DFT results

When AuAg2GeSe4 (I-4) is calculated with r²SCAN, the lattice constant a is 5.914 Å and the cell length c is 11.68 Å.
In experiments on TaBiO4 (P-1), a = 5.588 Å (neutron powder diffraction, on the paper's own axes). We ran PBEsol on TaBiO4 (P-1, no. 2) and found that its lattice constant a is 5.556 Å, its cell length b is 7.682 Å and its cell length c is 7.745 Å.
We ran r²SCAN on Ir2Sc2O7 (Fd-3m, no. 227) and found that its lattice constant a is 9.848 Å.
When Fe_Al (next to 8 Al and 4 W) in Al10CuPtW4 (I4/mmm, no. 139) (5% Fe) is calculated with r²SCAN, the lattice constant a is 5.367 Å, the cell length c is 16.37 Å, the average of the 12 shortest interatomic distances from the doping site is 2.775 Å and the volumetric strain based on volume per atom is -0.423 %.
We ran r²SCAN on Ag_Si (12-fold site) in C49-TiSi2 (1 in 20) and found that its lattice constant a is 3.548 Å, its cell length b is 13.56 Å, its cell length c is 3.596 Å, its average of the 12 shortest interatomic distances from the doping site is 2.803 Å and its volumetric strain based on volume per atom is 1.570 %.
Experimentally, Ru4NdSb12 (Im-3) has a = 9.264 Å (X-ray diffraction). We ran PBEsol on Ru4NdSb12 (Im-3, no. 204) and found that its lattice constant a is 9.261 Å.
We ran r²SCAN on Zn substituting for Cu in Sc2CuSi3 (Fmmm) (1 in 6) and found that its lattice constant a is 7.462 Å, its cell length b is 7.826 Å, its cell length c is 13.55 Å, its average of the 3 shortest interatomic distances from the doping site is 2.268 Å and its volumetric strain based on volume per atom is 0.352 %.
When Ti2W2C3 (C2/m) is calculated with r²SCAN, the lattice constant a is 10.06 Å, the cell length b is 3.038 Å, the cell length c is 5.250 Å, the density ρ is 10.54 g/cc, the mean NN distance is 2.097 Å and the interaxial angle β in the conventional cell is 101.2 deg.
Measurements on Ta9Ni2S6 (P-62m) find a = 10.134, c = 3.37 Å (experimental cell quoted from Harbrecht and Franzen). We ran r²SCAN on Ta9Ni2S6 (P-62m) and found that its lattice constant a is 10.14 Å and its cell length c is 3.386 Å.
Experimentally, LuSeH (P-6m2) has a = 3.747 Å. When LuSeH (P-6m2) is calculated with r²SCAN, the lattice constant a is 3.744 Å, the cell length c is 3.842 Å, the density ρ is 9.079 g/cc, the mean NN distance is 2.405 Å and the average distance d_avg from Se to the 12 nearest atoms is 2.892 Å.
When Ga_Mg in AgMgKSe2 (C2/m, no. 12) (1 in 6) is calculated with r²SCAN, the lattice constant a is 6.217 Å, the cell length b is 14.22 Å, the cell length c is 6.316 Å, the average of the 4 shortest interatomic distances from the doping site is 2.626 Å and the volumetric strain based on volume per atom is 0.607 %.
When Ti_In (site 2 of 2) in monoclinic VInO4 (C2/m, no. 12) (1 in 4) is calculated with HSE06, the lattice constant a is 10.07 Å, the cell length b is 9.404 Å, the cell length c is 7.035 Å, the average of the 6 shortest interatomic distances from the doping site is 2.023 Å and the volumetric strain based on volume per atom is -2.751 %.
We ran r²SCAN on Cu3AsS3Se (Cm) and found that its lattice constant a is 7.572 Å, its cell length b is 7.510 Å and its cell length c is 6.506 Å.
We ran r²SCAN on P_Sn (site 1 of 5) in Sn5Ge11 (Cm, no. 8) (1 in 15) and found that its lattice constant a is 7.271 Å, its cell length b is 4.204 Å, its cell length c is 27.71 Å, its average of the 4 shortest interatomic distances from the doping site is 2.585 Å and its volumetric strain based on volume per atom is -0.961 %.
When Pd2Mg4Sr (P42/mnm, no. 136) is calculated with r²SCAN, the lattice constant a is 8.418 Å and the cell length c is 4.333 Å.
We ran r²SCAN on Sn_Ga (next to 12 Ga) in Ga7Hf (Fm-3m, no. 225) (1 in 28) and found that its lattice constant a is 8.259 Å, its average of the 12 shortest interatomic distances from the doping site is 3.014 Å and its volumetric strain based on volume per atom is 1.487 %.
We ran r²SCAN on Si substituting for Al (4-fold site) in In4Al2N5As (Cm) (1 in 6) and found that its lattice constant a is 13.44 Å, its cell length b is 3.452 Å, its cell length c is 8.251 Å, its average of the 4 shortest interatomic distances from the doping site is 1.800 Å and its volumetric strain based on volume per atom is -0.070 %.
When I_Se (site 2 of 4) in 4Hc-TaSe2 (1 in 24) is calculated with r2SCAN+D3(BJ), the lattice constant a is 3.455 Å, the cell length c is 25.81 Å, the average of the 3 shortest interatomic distances from the doping site is 2.830 Å and the volumetric strain based on volume per atom is 1.084 %.
When Sn_Si in Ba3SiI2 (Fddd, no. 70) (1 in 4) is calculated with r²SCAN, the lattice constant a is 10.17 Å, the cell length b is 14.26 Å, the cell length c is 30.01 Å, the average of the 6 shortest interatomic distances from the doping site is 3.400 Å and the volumetric strain based on volume per atom is 1.616 %.
We ran r²SCAN on F_O in ilmenite SnCdO3 (R-3, no. 148) (1 in 24) and found that its lattice constant a is 5.507 Å, its cell length c is 15.09 Å, its average of the 3 shortest interatomic distances from the doping site is 2.282 Å and its volumetric strain based on volume per atom is 1.537 %.
We ran r²SCAN on Zn_Sn in A15 SnNb3 (1 in 8) and found that its lattice constant a is 5.284 Å, its average of the 12 shortest interatomic distances from the doping site is 2.894 Å and its volumetric strain based on volume per atom is -1.018 %.
In the lab, Sr (Im-3m) shows a = 4.85 Å (γ (bcc), high-temperature phase). We ran r²SCAN on bcc Sr and found that its lattice constant a is 4.816 Å.
When Ge_Ga (next to 4 Sb) in Ga2In2PSb3 (Amm2, no. 38) (1 in 8) is calculated with r²SCAN, the lattice constant a is 4.374 Å, the cell length b is 8.781 Å, the cell length c is 12.41 Å, the average of the 4 shortest interatomic distances from the doping site is 2.656 Å and the volumetric strain based on volume per atom is 0.715 %.
We ran r²SCAN on Cs2TeO3 (P3, no. 143) and found that its lattice constant a is 6.800 Å and its cell length c is 7.984 Å.